compound  space group  system  theory  remark  highest optical phonon frequency at Γ [1/cm]  lab value
tetragonal LaBaS₂F  P4/nmm, no. 129  -0.5% biaxial strain in the (100) plane  PBEsol  without LO-TO splitting  367  -
Ag3PO4  P-3m1  +0.5% uniaxial strain along [11-20]  r2SCAN  without LO-TO splitting  1000  -
hexagonal Pd₂Si  -  -  SevenNet-0 (machine-learned potential)  without LO-TO splitting  324  -
monoclinic ordered Sn₀.₂₅Si₀.₃₇₅Ge₀.₃₇₅  Pm, no. 6  -  r2SCAN  without LO-TO splitting  395  -
tetragonal Cu₂AuPSe₄  I4̄2m, no. 121  -  vdW-DF-cx  without LO-TO splitting  338  -
Y6Ge3Se2S  C2/m  +0.75% biaxial strain in the (001) plane  r2SCAN  without LO-TO splitting  217  -
BN  Fmm2  at 0.5 GPa  rev-vdW-DF2  without LO-TO splitting  1344  BN (hexagonal, AA' stacking, P63/mmc) at ambient pressure: highest zone-centre phonon = 1367 cm⁻¹ (infrared spectroscopy)
SnGe  P3m1  +1.5% biaxial strain in the (11-20) plane  GFN1-xTB (tight binding)  without LO-TO splitting  257  -